{"formula": "monoclinic CsAuI2", "sg": "C2/m, #12", "xc": "HSE06", "calculated E_g [eV]": 3.84}
{"formula": "trigonal Rb3Li2HgF8", "sg": "P-3m1, #164", "xc": "HSE06", "calculated E_g [eV]": 0.00}
{"formula": "Ba7Sb4O", "sg": "C2/m", "xc": "HSE06", "calculated E_g [eV]": 1.54}
{"formula": "rhombohedral Cs2U3OsO12", "sg": "R-3m, #166", "xc": "r2SCAN", "calculated E_g [eV]": 0.00}
{"formula": "Na3Pm3HfS8", "sg": "R-3m", "xc": "HSE06", "remark": "4f levels left out", "calculated E_g [eV]": 2.73}
{"formula": "monoclinic RbBaTaS4", "sg": "P21/m, #11", "xc": "r2SCAN+rVV10", "calculated E_g [eV]": 2.92}
{"formula": "rhombohedral NaLi6SbO6", "sg": "R-3m, #166", "xc": "r2SCAN", "calculated E_g [eV]": 3.68}
{"formula": "trigonal NaMo(SO4)2", "sg": "P-3, #147", "xc": "HSE06", "calculated E_g [eV]": 3.96}
{"formula": "rhombohedral Ho6WO12", "sg": "R-3, #148", "xc": "HSE06", "remark": "4f levels left out", "calculated E_g [eV]": 4.44}
{"formula": "rhombohedral Rb2PaU3O12", "sg": "R-3m, #166", "xc": "HSE06", "calculated E_g [eV]": 1.80}
{"formula": "tetragonal Th4Fe13Sn5", "sg": "P4/mbm, #127", "xc": "HSE06", "calculated E_g [eV]": 0.00}
{"formula": "tetragonal Mg3Pd12Bi", "sg": "P4/mmm, #123", "xc": "r2SCAN", "calculated E_g [eV]": 0.00}
{"formula": "monoclinic C15H15ClO6", "sg": "P21, #4", "xc": "HSE06", "calculated E_g [eV]": 5.29}
{"formula": "rhombohedral barium magnesium carbonate", "sg": "R-3, #148", "xc": "HSE06", "calculated E_g [eV]": 6.25}
{"formula": "Sr3NiRu2O9", "sg": "P-3m1", "xc": "r2SCAN+U", "calculated E_g [eV]": 1.20}
{"formula": "orthorhombic NiPd2", "sg": "Immm, #71", "xc": "HSE06", "calculated E_g [eV]": 0.00}
{"formula": "orthorhombic Ba2BiFeS5", "sg": "Pnma, #62", "xc": "HSE06", "calculated E_g [eV]": 2.18, "experimental value": "band gap 1.28 eV (orthorhombic Pnma, powder, UV-vis-NIR absorption)"}
{"formula": "orthorhombic Ni14ZnAl", "sg": "Amm2, #38", "xc": "r2SCAN", "calculated E_g [eV]": 0.00}
{"formula": "Na3LiBe2F8", "sg": "P21/c", "xc": "HSE06", "calculated E_g [eV]": 9.58}
{"formula": "tetragonal Tl2HgSiS4", "sg": "I-42m, #121", "xc": "r2SCAN+rVV10", "calculated E_g [eV]": 1.42}
{"formula": "trigonal K3IrO5", "sg": "P3121, #152", "xc": "HSE06", "calculated E_g [eV]": 2.20}
{"formula": "cubic Ba2YAuO6", "sg": "Fm-3m, #225", "xc": "HSE06", "calculated E_g [eV]": 3.39}
{"formula": "K6SbO5Br", "sg": "F-43m", "xc": "HSE06", "calculated E_g [eV]": 2.53}
{"formula": "RbUNbO6", "sg": "Imma", "xc": "HSE06", "calculated E_g [eV]": 3.42}